Computed values

At the r2SCAN+U level, RuCrFe₂O₆ [R3, rhombohedral] shows a cell volume per atom of 10.2 Å³ per atom.

According to r2SCAN, Ag₄YSi₂ [Cmmm, orthorhombic] has a cell volume per atom of 18.1 Å³ per atom.

According to r2SCAN, Ru₂WTi [Fm3̄m, cubic] (treated as non-magnetic) has a cell volume per atom of 14.7 Å³ per atom.

At the r2SCAN+rVV10 level, CoLi₂S₂ [P4₂/nmc, tetragonal] shows a cell volume per atom of 16.3 Å³ per atom.

According to r2SCAN, Hf₂CdCaO₆ [Pmn2₁, orthorhombic] has a cell volume per atom of 12.6 Å³ per atom.

According to r2SCAN, MnNiSe₂ [P3̄m1, trigonal] has a cell volume per atom of 17.8 Å³ per atom.

According to r2SCAN, P₂Te₂O₉ [Cc, monoclinic] has a cell volume per atom of 13.2 Å³ per atom. In experiments on P2Te2O9 (Cc), the volume is 13.21 Å³/atom (298 K, diffraction).

At the r2SCAN level, cobalt pyroborate (Co₂B₂O₅) [C2, monoclinic] shows a cell volume per atom of 13.2 Å³ per atom. Measurements on Co2B2O5 (P-1) find a volume of 9.73 Å³/atom (diffraction).